DFT results

- trigonal CaMg(TeO3)2 (P3m1, no. 156): GGA-PBE average volume per atom 17.5 Å³ per atom
- monoclinic Ba2OsN4 (C2/m, no. 12): GGA-PBE average volume per atom 18.9 Å³ per atom
- tetragonal Mg4TlPb (P4/mmm, no. 123): r²SCAN average volume per atom 26.2 Å³ per atom
- tetragonal CaLa2MnO (P4/mmm, no. 123): r²SCAN average volume per atom 24.9 Å³ per atom
- tetragonal KNaAlF5 (P4/mmm, no. 123): HSE calculated bandgap energy 8.57 eV
- trigonal Ti2AsTe2 (P-3m1, no. 164): r2SCAN+rVV10 ΔE_f -0.93 eV atom⁻¹
- Cs2CrTe2 (Ibam): r²SCAN maximum on-site magnetic moment 3.72 μB, μ_0M 0.21 T, magnitude of the spin polarisation P at the Fermi energy 100 %, energetic preference for ferromagnetism over the lowest-lying alternative ordering 4 meV per magnetic atom
- monoclinic NaMn2N3 (C2/m, no. 12): r²SCAN average volume per atom 9.3 Å³ per atom
- monoclinic GaTe2Se4Cl3 (Cm, no. 8): rev-vdW-DF2 net spin moment 0.00 μ_B/atom
- monoclinic CaLa2VO6 (P2_1/c, no. 14): r2SCAN+U average volume per atom 13.3 Å³ per atom
- trigonal NaEuPO4 (P3m1, no. 156): r2SCAN+rVV10 (remark: the magnetic order is undecided) net spin moment 1.00 μ_B/atom
- orthorhombic BeB2C2 (Pbcm, no. 57): r²SCAN mass per unit volume 2.32 g/cm^3, crystal binding energy relative to isolated atoms 6.40 eV atom⁻¹, total density of states (TDOS) at E_F 0.02 per eV per atom
- trigonal LaZrN2Cl (P3m1, no. 156): r2SCANh ΔE_f -2.00 eV atom⁻¹
- monoclinic BiAsTeS2 (P2_1/c, no. 14): r²SCAN ΔE_f -0.21 eV atom⁻¹
- β-K2SO4-type rubidium tetrachlorocobaltate(II): r2SCAN+U+rVV10 net spin moment 0.00 μ_B/atom
- monoclinic RbBi2F7 (C2, no. 5): HSE average volume per atom 18.8 Å³ per atom
- monoclinic BiCu2I5 (Cm, no. 8): r2SCAN+rVV10 ΔE_f -0.31 eV atom⁻¹
- NbSiBr6Cl2 (C2/m): r2SCAN+rVV10 average volume per atom 33.7 Å³ per atom
- TcH (P63/mmc): r²SCAN mass per unit volume 10.31 g/cm^3, crystal binding energy relative to isolated atoms 4.37 eV atom⁻¹, total density of states (TDOS) at E_F 0.33 per eV per atom
- double perovskite La2CoFeO6 (R-3, no. 148): r²SCAN ΔE_f -2.69 eV atom⁻¹
- LiMn2FeO4 (I-4): r2SCAN+U average volume per atom 12.1 Å³ per atom
- orthorhombic Mn2F5 (C222_1, no. 20): r2SCAN+U (remark: the magnetic order is undecided) net spin moment 0.00 μ_B/atom
- SrGdMoO4 (Cmc21): r2SCAN+U mass per unit volume 6.76 g/cm^3, energy relative to competing phases 100 meV atom⁻¹
- rhombohedral NaMn(CN)3 (R-3, no. 148): r²SCAN calculated direct band gap 0.43 eV
- hexagonal Li2IrSi3 (P6_3/mmc, no. 194): r²SCAN mass per unit volume 5.70 g/cm^3, energy relative to competing phases -27 meV atom⁻¹, crystal binding energy relative to isolated atoms 4.56 eV atom⁻¹, total density of states (TDOS) at E_F 0.24 per eV per atom
- rhombohedral Ni3CoO4 (R-3m, no. 166): HSE calculated direct band gap 4.37 eV
- tetragonal LaNi2Ge2 (I4/mmm, no. 139): r2SCAN+rVV10 calculated bandgap energy 0.00 eV [experimental value: band gap 0 eV (a metal, no gap)]
- monoclinic K2AgFeBr6 (P2_1/c, no. 14): r2SCAN+rVV10 net spin moment 0.00 μ_B/atom
- NiTaO4 (P2): r²SCAN maximum on-site magnetic moment 1.60 μB, μ_0M 0.00 T, energetic preference for ferromagnetism over the lowest-lying alternative ordering -3 meV per magnetic atom
- tetragonal Li5La2Ni2N4 (I4/mmm, no. 139): r²SCAN average volume per atom 15.0 Å³ per atom
- CoVO3F (P21/m): r2SCAN+U average volume per atom 12.2 Å³ per atom
- cubic IrSeI (F-43m, no. 216): HSE calculated bandgap energy 2.03 eV